Calculations on InGaO3 II with GGA-PBEsol yield a volume of 11.5 Å³/atom. Measurements on it find a volume of 11.42 Å³/atom (diffraction).
Calculations on CdZnSeTe [No. 160] with PET-OMat-S (machine-learned potential) yield a volume of 29.7 Å³/atom.
Calculations on Cs12BiSb3 [No. 221] with LAK yield a volume of 51.3 Å³/atom.
Calculations on tin dioxide [No. 154] with GGA-PBEsol yield a volume of 16.4 Å³/atom. When SnO2 (P42/mnm) is measured, the volume is 11.92 Å³/atom (diffraction).
Calculations on hexagonal close-packed titanium with GGA-PBE yield a volume of 17.3 Å³/atom. Experiment gives it a volume of 17.66 Å³/atom (diffraction).
Calculations on luzonite-type In0.25Ga0.75As with GFN1-xTB (tight binding) yield a volume of 24.3 Å³/atom.
Calculations on zinc-blende gallium bismuthide with PET-MAD-S 1.6 (machine-learned potential) yield a volume of 32.1 Å³/atom.
With PBE+D3, we obtain for 1T-SnSe2 [P-3m1] a volume of 26.9 Å³/atom. When it is measured, the volume is 25.64 Å³/atom (diffraction).
With DFT-LDA, we obtain for NiAsSe3 [No. 12] a volume of 20.3 Å³/atom.
Calculations on PtAgPb [Imma] with DFT-LDA yield a volume of 19.2 Å³/atom.
Calculations on Ba2YInSe5 [No. 36] with GGA-PBEsol yield a volume of 29.0 Å³/atom. In experiments on it, the volume is 29.37 Å³/atom (153 K, diffraction).
With GGA-PBE, we obtain for Ti3NbSi4 [No. 47] a volume of 15.1 Å³/atom.
With MACE-MPA-0+D3(BJ) (machine-learned potential), we obtain for orthorhombic lanthanum tantalate a volume of 13.8 Å³/atom. In experiments on it, the volume is 13.63 Å³/atom (diffraction).
With optB88-vdW, we obtain for Sc2AlInN4 [No. 65] a volume of 11.3 Å³/atom.
With GGA-PBE, we obtain for In2Al2GaAs4Sb [No. 8] a volume of 27.4 Å³/atom.
With PET-OMAD-S+D3(BJ) (machine-learned potential), we obtain for InGaAl4N6 [No. 146] a volume of 11.2 Å³/atom.
Calculations on ordered HgSe0.5S0.5 [No. 115] with r²SCAN yield a volume of 27.9 Å³/atom.
Calculations on In2AlGaO6 [No. 146] with GGA-PBEsol yield a volume of 10.9 Å³/atom.
Calculations on Cd5HgS3Se3 [No. 6] with GGA-PBE yield a volume of 28.1 Å³/atom.
Calculations on ordered Ge1.5Si1.5N4 [No. 174] with GGA-PBE yield a volume of 11.6 Å³/atom.
Calculations on Mg2SnSiN4 [No. 7] with PET-OMAD-S (machine-learned potential) yield a volume of 12.2 Å³/atom.
With MACE-MPA-0 (machine-learned potential), we obtain for Pb3S2Se [No. 139] a volume of 28.3 Å³/atom.
Calculations on PdNiSi2 [No. 26] with PET-MAD-S 1.6 (machine-learned potential) yield a volume of 13.3 Å³/atom.
With MACE-MPA-0 (machine-learned potential), we obtain for EuZn3 [Fm-3m] a volume of 20.2 Å³/atom.